Na4H4TeSSe2 (No. 8) / optPBE-vdW / cell volume per atom 21 A^3/atom
ordered In0.25Ga0.75N (No. 115), under uniaxial strain of +1.5% in the [100] direction / GFN1-xTB (tight binding) / cell volume per atom 14 A^3/atom
CaC2-type BaO2, under uniaxial strain of -0.75% in the [001] direction / GGA-PBEsol / cell volume per atom 16 A^3/atom; vs experiment: unstrained BaO2 (I4/mmm): volume 16.33 Å³/atom (diffraction)
YLaSbN2 (No. 107) / GGA-PBEsol / cell volume per atom 20 A^3/atom
AgLiF2 (No. 166) / SevenNet-l3i5 (machine-learned potential) / cell volume per atom 13 A^3/atom
AuFeF6 (No. 148), biaxial ε∥ = +1.6%, (10-10) plane / GGA-PBEsol / cell volume per atom 15 A^3/atom
BS (P-3m1) / r²SCAN+rVV10 / cell volume per atom 14 A^3/atom
Cu2MgGeTe4 (No. 121), biaxial ε∥ = +3%, (001) plane / HSE / cell volume per atom 29 A^3/atom
AlIn3Sb3As (No. 8) / GGA-PBEsol / cell volume per atom 31 A^3/atom
Ga3RuCaLi (No. 160), biaxial ε∥ = +0.75%, (0001) plane / r²SCAN / cell volume per atom 18 A^3/atom
SnSe2O6 (No. 14) / SevenNet-l3i5 (machine-learned potential) / cell volume per atom 16 A^3/atom
ThCr2Si2-type Rh2SrAs2 / BLYP / cell volume per atom 22 A^3/atom